Calculated properties

## strontium platinum gallium silicide Sr₂Pt₄Ga₃Si in C222, Ge-on-Ga substitution (4-fold site), site fraction 1/9
r2SCAN results
average DOS within approximately ±0.4 eV of the Fermi level: 0.406 states/eV per atom

## InGa₅N₅Sb in P3m1
r2SCAN results
average DOS within approximately ±0.4 eV of the Fermi level: 0.097 states/eV per atom

## copper thallium sulfide Cu₄TlS₃ in P4/mmm
HSE06 results
average DOS within approximately ±0.4 eV of the Fermi level: 0.351 states/eV per atom

## iron germanide Fe₃Ge in Pm3̄m
LDA (VWN) results
average DOS within approximately ±0.4 eV of the Fermi level: 1.058 states/eV per atom
spin polarisation of the electronic states near the Fermi level: -54.27 %
maximum atom-resolved spin moment: 2.054 Bohr magnetons
measured: ordered moment = 2.2 μB (for Fe, by magnetisation measurements)

## Mg-In-Bi compound Mg₂InBi in P4/mmm, As-on-Bi substitution, site fraction 1/8
MS0 results
average DOS within approximately ±0.4 eV of the Fermi level: 0.378 states/eV per atom

## Y-Ni-Al-Tl compound Y₂Ni₆Al₃Tl in C2/m
PBEsol results
average DOS within approximately ±0.4 eV of the Fermi level: 0.759 states/eV per atom
ΔH_mix relative to YNi₃Al₂ (Cmmm) and YNi₃Tl₂ (Cmmm): -0.026 meV/atom

## lanthanum palladium aluminum silicide LaPd₂Al₄Si in P4/nmm, Cu-on-Si substitution, site fraction 1/4
HSE06 results
average DOS within approximately ±0.4 eV of the Fermi level: 0.329 states/eV per atom

## Cu₃NiTe₂Se₂ in Cmm2
PBEsol results
average DOS within approximately ±0.4 eV of the Fermi level: 0.720 states/eV per atom
Hill shear modulus: 13.16 GPa
VRH Young's modulus: 34.56 GPa
highest phonon frequency at q = 0 for the cell used in the calculation: 240.8 cm-1
ΔH_mix relative to Cu₃NiTe₄ (P4̄3m) and Cu₃NiSe₄ (P4̄3m): -8.648 meV/atom
Hill-averaged Poisson ratio: 0.313

## Mg-Mn-Pd compound MgMn₂Pd₅ in C2/m
PBEsol results
remark: doubtful: it relaxed to a cell whose proportions differ from the given one's by over 8%
average DOS within approximately ±0.4 eV of the Fermi level: 0.474 states/eV per atom
maximum atom-resolved spin moment: 3.714 Bohr magnetons

## Ir-Cu-Zn compound Ir₂CuZn₅ in I4/mmm, Pd-on-Ir substitution, site fraction 1/8
LDA results
average DOS within approximately ±0.4 eV of the Fermi level: 0.356 states/eV per atom

## lanthanum cobalt silicide LaCoSi₃ in I4mm
r2SCAN results
average DOS within approximately ±0.4 eV of the Fermi level: 0.347 states/eV per atom

## Ti-Ir-Rh compound TiIr₆Rh in Fm3̄m, Fe-on-Rh substitution, site fraction 1/4
HISS results
average DOS within approximately ±0.4 eV of the Fermi level: 0.501 states/eV per atom
spin polarisation of the electronic states near the Fermi level: -13.61 %
maximum atom-resolved spin moment: 3.709 Bohr magnetons

## lead dioxide (PbO₂) in Pnma
AM05 results
average DOS within approximately ±0.4 eV of the Fermi level: 0.566 states/eV per atom

## Sr-Hg compound SrHg₃ in P6₃/mmc
TM results
average DOS within approximately ±0.4 eV of the Fermi level: 0.497 states/eV per atom

## Ni6Zn2C in Fm-3m, neutral Zn vacancy, 36-atom cell
PBEsol results
average DOS within approximately ±0.4 eV of the Fermi level: 0.851 states/eV per atom

## Ti-Ag-Cu compound Ti₃AgCu₄ in Pmm2, neutral missing Ti atom (next to 2 Ag, 7 Cu and 3 Ti), 32-site supercell
HSE06 results
average DOS within approximately ±0.4 eV of the Fermi level: 0.556 states/eV per atom

## Cu3SbS4 in Pmn21
r2SCAN-L results
average DOS within approximately ±0.4 eV of the Fermi level: 0.260 states/eV per atom

## platinum sesquisulfide (Pt₂S₃) in C2/m, Se-on-S substitution (site 3 of 3), site fraction 1/18
GAM results
average DOS within approximately ±0.4 eV of the Fermi level: 0.242 states/eV per atom

## scandium zirconium sulfide Sc₆ZrS₈ in Fm3̄m, neutral antisite Zr on the S sublattice (5-fold site), 30-site supercell
HSE06 results
average DOS within approximately ±0.4 eV of the Fermi level: 0.408 states/eV per atom

## Au-Cu compound AuCu₄ in Immm
r2SCAN results
average DOS within approximately ±0.4 eV of the Fermi level: 0.283 states/eV per atom

## La2FeIn8 in P4/mmm, Ni substituting for Fe, 1 in 4
r2SCAN results
remark: not the ground state
average DOS within approximately ±0.4 eV of the Fermi level: 0.469 states/eV per atom
spin polarisation of the electronic states near the Fermi level: -8.19 %
maximum atom-resolved spin moment: 2.724 Bohr magnetons

## calcium nickel zinc silicide Ca₂Ni₃ZnSi₄ in C222, Pd-on-Ni substitution (4-fold site), site fraction 1/9
LDA results
average DOS within approximately ±0.4 eV of the Fermi level: 0.430 states/eV per atom

## barium niobium oxide Ba₂Nb₅O₉ in P4/mmm, Cs-on-Ba substitution, site fraction 1/4
PBEsol results
average DOS within approximately ±0.4 eV of the Fermi level: 0.217 states/eV per atom

## Zr-Rh-Al compound Zr₆RhAl₂ in P6̄2m
HISS results
average DOS within approximately ±0.4 eV of the Fermi level: 0.772 states/eV per atom

## Ti-Pt-Pd compound TiPt₉Pd₂ in P4/mmm, neutral missing Pd atom, 24-site supercell
r2SCAN+SOC results
average DOS within approximately ±0.4 eV of the Fermi level: 0.976 states/eV per atom

## Sc2Pt5Ge in Pbam, Au substituting for Pt (site 2 of 3), 10% Au
r2SCAN+D3(BJ)-ATM results
average DOS within approximately ±0.4 eV of the Fermi level: 0.430 states/eV per atom

## Hf2Zn3Ga in Fmmm
vdW-DF3-opt1 results
average DOS within approximately ±0.4 eV of the Fermi level: 0.460 states/eV per atom

## Sn4S3SeTe4 in Cm, neutral Sn vacancy (site 3 of 3), 48-atom cell
PBEsol results
average DOS within approximately ±0.4 eV of the Fermi level: 0.401 states/eV per atom

## Sc2C in P-3m1, Ge substituting for C, 5.56% Ge
r2SCAN+D3(BJ) results
average DOS within approximately ±0.4 eV of the Fermi level: 0.744 states/eV per atom

## Hf3Zr2TiN6 in P-3m1
MS1 results
average DOS within approximately ±0.4 eV of the Fermi level: 0.315 states/eV per atom

## beryllium copper sulfide BeCu₃S₄ in P4̄3m
GAM results
average DOS within approximately ±0.4 eV of the Fermi level: 0.690 states/eV per atom
ΔH_mix relative to BeS (F4̄3m) and CuS (F4̄3m): 26.36 meV/atom

## Sc-Hf-Ir-Rh compound ScHfIrRh in F4̄3m, Ni-on-Rh substitution, site fraction 1/8
r2SCAN results
average DOS within approximately ±0.4 eV of the Fermi level: 0.594 states/eV per atom